Simulation summary

At the PET-OMat-S+D3(BJ) (machine-learned potential) level, NaH2N [P-421m] (-1.5% biaxial strain in the (001) plane) shows an average volume per atom of 9.3 Å3/atom. Experiment gives unstrained NaH2N (Fddd) a volume of 11.79 Å³/atom (diffraction).
At the r2SCAN level, K₂I₃Br [No. 12] shows an average volume per atom of 48.1 Å3/atom.
At the WC level, Bi₂O₂ClI [No. 99] shows an average volume per atom of 21.4 Å3/atom.
At the WC level, CuHg₂BSe₄ [No. 82] shows an average volume per atom of 22.1 Å3/atom.
According to PBEsol, NiPtCu₈ [No. 83] has an average volume per atom of 11.6 Å3/atom.
At the HSE06 level, Rh₂Cu₃ [No. 139] (at p = 16 GPa) shows an average volume per atom of 11.9 Å3/atom.
According to BEEF-vdW, AgCu₅ [No. 123] (at p = 20 GPa) has an average volume per atom of 11.8 Å3/atom.
According to PBEsol, TaMo₆ [No. 166] has an average volume per atom of 15.6 Å3/atom.
At the HSE06 level, Mn₅Al₂ [No. 166] (remark: doubtful) shows an average volume per atom of 16.2 Å3/atom.
At the HSE06 level, Fe3MnB2 [Fmm2] shows an average volume per atom of 9.8 Å3/atom.
According to HSE06, TaNb₂Mn₃Co₃Ga₃ [No. 44] has an average volume per atom of 12.7 Å3/atom.
According to r2SCAN, B19 MoIr [No. 51] (-3% [001] uniaxial strain) has an average volume per atom of 14.5 Å3/atom. In experiments on unstrained MoIr (Pmma), the volume is 14.64 Å³/atom (diffraction).
According to r2SCAN, BeZnSe2 [P3m1] (-4.5% uniaxial strain along [0001]) has an average volume per atom of 19.5 Å3/atom.
According to PBEsol+D3, B1 magnesium selenide has an average volume per atom of 20.2 Å3/atom.
At the LDA level, GeSe (germanium(II) selenide) [No. 156] shows an average volume per atom of 23.5 Å3/atom. Experimentally, GeSe (Pnma) has a volume of 22.57 Å³/atom (diffraction).
According to optPBE-vdW, NbWMo₂Si₈ [No. 47] has an average volume per atom of 14.1 Å3/atom.
At the rVV10 level, Pt₂Se₃Te [No. 156] shows an average volume per atom of 22.9 Å3/atom.
According to PBEsol, CsAcSSe [No. 160] has an average volume per atom of 35.6 Å3/atom.
At the rVV10 level, W₃VSe₄Te₄ [No. 25] shows an average volume per atom of 24.0 Å3/atom.
At the CHGNet 0.3.0 (machine-learned potential) level, TiGaSi [No. 63] (+0.8% [010] uniaxial strain) shows an average volume per atom of 15.4 Å3/atom.
According to PET-OMAD-S (machine-learned potential), SrIrGe2 [R-3m] (+2.25% biaxial strain in the (0001) plane) has an average volume per atom of 21.3 Å3/atom.
At the r2SCAN+rVV10 level, AlPGeS [P3m1] shows an average volume per atom of 21.9 Å3/atom.
At the BEEF-vdW level, ScGaSe₂Te [No. 44] shows an average volume per atom of 27.2 Å3/atom.
At the PET-OMat-S (machine-learned potential) level, MnHfF₆ [No. 148] shows an average volume per atom of 17.7 Å3/atom.